DFT results

crystal & symmetry & theory & result & lab value \\
\hline
LiTi2O4 spinel & - & revPBE+D3 & longitudinal elastic wave velocity 7.72 km s⁻¹; transverse sound speed c_T 4.17 km s⁻¹; Debye temperature 631 K & Debye temperature = 685 K (spinel, 10 K, calorimetric, specific heat T^3 term) \\
YB6 & Pm-3m, #221 & BEEF-vdW & longitudinal elastic wave velocity 8.57 km s⁻¹; transverse sound speed c_T 4.50 km s⁻¹; Debye temperature 626 K & Debye temperature = 706 K (CaB6-type cubic, single crystal, calorimetric, low-temperature specific heat) \\
corundum-type V2O3 & - & revPBE & longitudinal elastic wave velocity 8.05 km s⁻¹; transverse sound speed c_T 4.36 km s⁻¹; Debye temperature 666 K & longitudinal speed of sound = 7.517 km/s (α-Al2O3 type (trigonal), single crystal, 273 K, Hill average, ultrasonic pulse), transverse speed of sound = 4.058 km/s (α-Al2O3 type (trigonal), single crystal, 273 K, Hill average, ultrasonic pulse), Debye temperature = 625.2 K (α-Al2O3 type (trigonal), single crystal, 298 K, from elastic constants, from Hill average moduli, ultrasonic pulse) \\
half-Heusler LuPtBi & - & revPBE+D3 & longitudinal elastic wave velocity 3.50 km s⁻¹; transverse sound speed c_T 1.85 km s⁻¹; Debye temperature 214 K & Debye temperature = 190 K (cubic half-Heusler, calorimetric, specific heat) \\
beta-pyrochlore RbOs2O6 & - & r2SCAN+D4 & longitudinal elastic wave velocity 5.88 km s⁻¹; transverse sound speed c_T 3.43 km s⁻¹; Debye temperature 466 K & Debye temperature = 230 K (beta-pyrochlore, powder, 1 K, calorimetric, specific heat) \\
LuNiC2 & Amm2, #38 & revPBE+D3 & longitudinal elastic wave velocity 5.82 km s⁻¹; transverse sound speed c_T 3.41 km s⁻¹; Debye temperature 499 K & LuNiC2 (monoclinic CDW superstructure, Cm): Debye temperature = 500 K (single crystal, calorimetric, low temperature specific heat) \\
L10 PtHg & - & BLYP & longitudinal elastic wave velocity 2.81 km s⁻¹; transverse sound speed c_T 1.03 km s⁻¹; Debye temperature 128 K & PtHg (tetragonal, P4/mmm): Debye temperature = 206 K (from recoil-free fraction, in two-phase PtHg/Hg2Pt sample, 199Hg Mössbauer spectroscopy) \\
HfRh & Pm-3m, #221 & AM05 & longitudinal elastic wave velocity 4.04 km s⁻¹; transverse sound speed c_T 1.28 km s⁻¹; Debye temperature 151 K & HfRh (phase not stated): Debye temperature = 270 K (calorimetric, annealed 3 h at 1600 C) \\
FeSi-type PdGa & - & r²SCAN & longitudinal elastic wave velocity 4.73 km s⁻¹; transverse sound speed c_T 2.37 km s⁻¹; Debye temperature 323 K & - \\
Nd2Zr2O7 & Fd-3m, #227 & r²SCAN & longitudinal elastic wave velocity 6.90 km s⁻¹ & - \\
rock-salt RbF & Fm-3m & AM05 & longitudinal elastic wave velocity 3.35 km s⁻¹; transverse sound speed c_T 1.91 km s⁻¹; Debye temperature 221 K & longitudinal speed of sound = 3.42 km/s (rock salt, polycrystal), transverse speed of sound = 1.828 km/s (rock salt, 295 K, Hill average of single-crystal constants, ultrasonic pulse), Debye temperature = 221 K (rocksalt, calorimetric, low-temperature limit) \\
Th3P4-type La3Te4 & - & revPBE+D3 & longitudinal elastic wave velocity 3.71 km s⁻¹; transverse sound speed c_T 2.06 km s⁻¹; Debye temperature 218 K & Debye temperature = 205 K (calorimetric, low-temperature heat capacity) \\
rutile NiF2 & P42/mnm & r2SCAN+D3 & longitudinal elastic wave velocity 6.11 km s⁻¹; transverse sound speed c_T 2.86 km s⁻¹; Debye temperature 418 K & longitudinal speed of sound = 6.147 km/s (rutile, 300 K, isotropic Hill average from single-crystal elastic constants, ultrasonic pulse), transverse speed of sound = 3.088 km/s (rutile, 300 K, isotropic Hill average from single-crystal elastic constants, ultrasonic pulse), Debye temperature = 459 K (single crystal, from elastic constants) \\
Nb & Im-3m & vdW-DF2 & longitudinal elastic wave velocity 4.80 km s⁻¹; transverse sound speed c_T 1.65 km s⁻¹; Debye temperature 202 K & longitudinal speed of sound = 5.03 km/s (ultrasonic), transverse speed of sound = 2090 m/s, Debye temperature = 275 K (compiled low-temperature limit) \\
YAuGe & P63mc, #186 & optB86b-vdW & longitudinal elastic wave velocity 4.07 km s⁻¹; transverse sound speed c_T 2.16 km s⁻¹; Debye temperature 261 K & Debye temperature = 289 K (calorimetric, T^3 term of the low-temperature specific heat) \\
Pd & - & LDA & longitudinal elastic wave velocity 4.93 km s⁻¹; transverse sound speed c_T 2.12 km s⁻¹; Debye temperature 292 K & longitudinal speed of sound = 4.57 km/s (ultrasonic), transverse speed of sound = 1900 m/s (fcc), Debye temperature = 275 K (fcc, 298 K, calorimetric) \\
beta-brass (CuZn) & Pm-3m & optB88-vdW & longitudinal elastic wave velocity 4.30 km s⁻¹; transverse sound speed c_T 1.84 km s⁻¹; Debye temperature 229 K & Debye temperature = 291 K (calorimetric, specific heat below 4.2 K) \\
marcasite-type RuSb2 & - & RPBE & longitudinal elastic wave velocity 4.92 km s⁻¹; transverse sound speed c_T 2.95 km s⁻¹; Debye temperature 341 K & Debye temperature = 359 K (single crystal, calorimetric, specific heat) \\
wurtzite BeO & P63mc, #186 & BEEF-vdW & longitudinal elastic wave velocity 12.0 km s⁻¹; transverse sound speed c_T 7.37 km s⁻¹; Debye temperature 1257 K & longitudinal speed of sound = 11910 m/s (porosity 0.006), transverse speed of sound = 7.41 km/s (298 K), Debye temperature = 1173 K (approximate) \\
CdO & Fm-3m & r2SCAN+D3 & longitudinal elastic wave velocity 5.23 km s⁻¹; transverse sound speed c_T 2.58 km s⁻¹; Debye temperature 368 K & Debye temperature = 415 K (cubic) \\
monoclinic Cu2GeS3 & - & OFR2 & longitudinal elastic wave velocity 5.31 km s⁻¹; transverse sound speed c_T 2.77 km s⁻¹; Debye temperature 348 K & longitudinal speed of sound = 5.66 km/s (298 K, ultrasonic), Debye temperature = 254 K (300 K) \\
clathrate-I Ba4Cu3Ge20 & - & vdW-DF2 & longitudinal elastic wave velocity 3.54 km s⁻¹; transverse sound speed c_T 1.83 km s⁻¹; Debye temperature 205 K & Debye temperature = 306 K (clathrate, calorimetric, heat capacity) \\
LaOs4Sb12 & Im-3 & r²SCAN & longitudinal elastic wave velocity 4.50 km s⁻¹; transverse sound speed c_T 2.55 km s⁻¹; Debye temperature 290 K & Debye temperature = 270 K (single crystal, calorimetric, relaxation calorimetry) \\
BaMn2P2 & I4/mmm, #139 & revPBE & longitudinal elastic wave velocity 4.43 km s⁻¹; transverse sound speed c_T 2.67 km s⁻¹; Debye temperature 318 K & Debye temperature = 348 K (ThCr2Si2-type tetragonal, single crystal, calorimetric, low-temperature heat capacity) \\
YAG (Y3Al5O12) & Ia-3d, #230 & LDA & longitudinal elastic wave velocity 8.55 km s⁻¹; transverse sound speed c_T 4.88 km s⁻¹; Debye temperature 738 K & longitudinal speed of sound = 8.6 km/s (garnet, single crystal), transverse speed of sound = 4.95 km/s (Voigt-Reuss-Hill average of measured elastic constants), Debye temperature = 750 K (single crystal) \\
Yb & Fm-3m & revPBE+D3 & longitudinal elastic wave velocity 2.11 km s⁻¹; transverse sound speed c_T 1.23 km s⁻¹; Debye temperature 114 K & Yb (fcc, Fm-3m): longitudinal speed of sound = 1820 m/s; Yb (α): Debye temperature = 118 K (0 K, from elastic constants) \\
BiCuOSe & P4/nmm & vdW-DF3-opt2 & longitudinal elastic wave velocity 3.79 km s⁻¹; transverse sound speed c_T 1.94 km s⁻¹; Debye temperature 248 K & longitudinal speed of sound = 3290 m/s (298 K), transverse speed of sound = 1900 m/s, or 1.9 km/s, Debye temperature = 243 K (from elastic constants) \\
K4Si23 clathrate & - & optB88-vdW & longitudinal elastic wave velocity 7.58 km s⁻¹; transverse sound speed c_T 4.58 km s⁻¹; Debye temperature 551 K & Debye temperature = 577 K (type-I clathrate) \\
hcp Zn & - & r2SCAN+D3 & longitudinal elastic wave velocity 4.47 km s⁻¹; transverse sound speed c_T 2.52 km s⁻¹; Debye temperature 339 K & longitudinal speed of sound = 4.17 km/s (polycrystal, 293 K), transverse speed of sound = 2440 m/s, or 2.44 km/s (rolled), Debye temperature = 235 K (representative value) \\
PbF2 & Fm-3m & optB88-vdW & longitudinal elastic wave velocity 3.65 km s⁻¹; transverse sound speed c_T 1.71 km s⁻¹; Debye temperature 220 K & longitudinal speed of sound = 3.407 km/s (fluorite, 298 K, Hill average of single-crystal elastic constants, resonance), transverse speed of sound = 1.717 km/s (fluorite, 300 K, Hill average of single-crystal elastic constants, ultrasonic pulse), Debye temperature = 218.8 K (fluorite, 298 K, from elastic constants, from room-temperature elastic constants, Hill average, resonance) \\
CsCl-type TiFe & - & r²SCAN & longitudinal elastic wave velocity 7.30 km s⁻¹; transverse sound speed c_T 4.16 km s⁻¹; Debye temperature 586 K & Debye temperature = 529 K (CsCl type, Mossbauer lattice temperature from 78-295 K slope, bare Fe atom mass assumed, 57Fe Mossbauer recoil-free fraction) \\
B3 AlP & - & AM05 & longitudinal elastic wave velocity 7.92 km s⁻¹; transverse sound speed c_T 4.45 km s⁻¹; Debye temperature 534 K & Debye temperature = 687 K (300 K) \\